Computed values

tetragonal AgTi2 in I4/mmm (+1.5% uniaxial strain along [110]) was studied in PET-OMat-S (machine-learned potential), where its lowest Γ-point phonon frequency excluding acoustic modes (imaginary reported as negative) equals 117.9 cm-1.

wurtzite Si0.5Ge0.5 in P6_3mc (+1.5% biaxial strain in the (0001) plane) was studied in Tersoff (force field), where its strain energy per atom equals 5.853 meV atom⁻¹ and its avg. in-plane stress (+ = tension) equals 2.873 GPa.

monoclinic ordered Sn0.75Ge0.25O2 in C2/m (-4.5% uniaxial strain along [100]) was studied in rigid-ion Morse (force field), where its strain energy per atom equals 14.70 meV atom⁻¹ and its applied uniaxial stress (σ > 0 for tension) equals -9.073 GPa.

Na2CO3 in P63/mmc (+3% biaxial strain in the (0001) plane) was studied in HSE06@PBE, where its theoretical minimum direct band gap equals 4.937 eV.

LiBiTi2O6 in P4/mmm was studied in mBJ (remark: doubtful), where its electron effective mass equals 0.92 m0.

Within PBE, trigonal TiYSO6 in P312 is found to have a ΔEf of -2.18 eV atom⁻¹.

Ti3Ag in Pm-3m was studied in PBE, where its atomic volume equals 17.2 Å^3/atom. Measurements on Ti3Ag (P4/mmm) find a volume of 17.31 Å³/atom (diffraction).

Zn4Ga2O7 in P63/mmc was studied in vdW-DF, where its theoretical minimum direct band gap equals 1.380 eV.

cubic BN in F-43m (+2% biaxial strain in the (001) plane, other dimensions held) was studied in PBE, where its mean NN distance equals 1.590 Å, its shortest N–neighbor distance in the first coordination shell equals 1.590 Å and its longest N bond length in the first coordination shell equals 1.590 Å.

Within LDA, Y2BiO2 in I4/mmm (+1.5% biaxial strain in the (001) plane, other dimensions held) is found to have a lowest Γ-point phonon frequency excluding acoustic modes (imaginary reported as negative) of 57.33 cm-1.

trigonal ZnS in P3m1 (+2.4% biaxial strain in the (0001) plane, other dimensions held) was studied in rSCAN, where its theoretical minimum direct band gap equals 2.266 eV. Experimentally, unstrained ZnS (sphalerite, F-43m) has a band gap of 3.6 eV.

Within CHGNet 0.3.0+D3(BJ) (machine-learned potential), rhombohedral ordered W0.5Mo0.5SSe in R3m (at 3 GPa) is found to have an atomic volume of 17.8 Å^3/atom.

Within r²SCAN+D4, trigonal ordered Ga0.5Al0.5As in P3m1 is found to have a θD from elastic constants of 369.4 K.

Within PET-OMat-S+D3(BJ) (machine-learned potential), 2H-WSe2 (+3.6% biaxial strain in the (0001) plane, other dimensions held) is found to have a lowest Γ-point phonon frequency excluding acoustic modes (imaginary reported as negative) of 17.10 cm-1.

monoclinic VHf2TaC2 in Cm (on the lattice of TaNb2VC2) was studied in PBEsol, where its density of electronic states g(E) within roughly 0.2 eV on either side of the Fermi level equals 0.906 states/eV per atom.

Fe2Si3 in P-4c2 was studied in PBEsol (remark: doubtful: the gap is so narrow that the bands may be inverted), where its orientationally averaged effective hole mass (harmonic average) equals 0.553 m0.

rhombohedral GaIn2ScO6 in R3 was studied in r2SCAN (remark: doubtful: it includes the strain energy of another functional's geometry), where its ΔEf equals -2.38 eV atom⁻¹.

Within PW91, paraelectric TaLiO3 (-2.25% uniaxial strain along [1-100]) is found to have an atomic volume of 10.8 Å^3/atom. In experiments on unstrained TaLiO3 (R3c), the volume is 10.57 Å³/atom (293 K, diffraction).

Within PET-OMAD-S (machine-learned potential), Ag6GeCrS8 in Pm is found to have an atomic volume of 21.1 Å^3/atom.

Within LDA, a sheet of ZrSSe is found to have a CBM depth below vacuum of 5.45 eV.

Within LDA, L12 Pt3Cu in Pm-3m (+1.2% shear strain between [110] and [001]) (remark: doubtful) is found to have an average vF of 4.160 10⁵ m/s and a shear stress component of 1.484 GPa.

hexagonal NbMoS4 in P-6m2 (-1.2% biaxial strain in the (0001) plane) was studied in PBE+D3(BJ), where its density of electronic states g(E) within roughly 0.2 eV on either side of the Fermi level equals 0.418 states/eV per atom, its strain energy per atom equals 4.297 meV atom⁻¹ and its avg. in-plane stress (+ = tension) equals -3.251 GPa.

Within MACE-MPA-0 (machine-learned potential), SnHfSiO6 in P2 (+2% biaxial strain in the (001) plane) is found to have a strain energy per atom of 4.641 meV atom⁻¹ and an avg. in-plane stress (+ = tension) of 1.865 GPa.

Within SevenNet-l3i5 (machine-learned potential), tetragonal Nb2MgLi2O7 in I4/mmm is found to have a lowest Γ-point phonon frequency excluding acoustic modes (imaginary reported as negative) of -251.3 cm-1.